First-principles data

According to DFT-r2SCAN, Ba$_2$NiIrO$_6$ (Fm$\bar{3}$m, No. 225) has a calculated band-gap energy of 0.7 eV.
At the DFT-PBE level, PuScNi$_3$Ga (P$\bar{3}$m1, No. 164) shows an E$_{form}$ of -0.5 eV atom⁻¹.
At the r²SCAN+U level, AcTiO$_3$ (R$\bar{3}$m, No. 166) shows a theoretical density of 8.23 g/cc and an energy relative to the most stable decomposition products of 39 meV/atom.
At the DFT-r2SCAN level, K2MgH4 (I4/mmm) shows a cell volume per atom of 16 Å³/atom. In the lab, K2MgH4 (I4/mmm) shows a volume of 15.82 Å³/atom (diffraction).
According to DFT-HSE06, LiAg$_2$F$_4$ (I$\bar{4}$, No. 82) has a cell volume per atom of 15 Å³/atom.
At the r²SCAN+U level, tellurium trioxide (R$\bar{3}$, No. 148) (ISPIN = 1) shows a calculated direct band gap of 3.32 eV.
According to DFT-PBE, LiBaSmSe3 (Cmcm) has a theoretical density of 5.31 g/cc and an energy relative to the most stable decomposition products of -19 meV/atom.
At the DFT-r2SCAN level, Mg2TaWN5 (Cm) shows a cell volume per atom of 11 Å³/atom.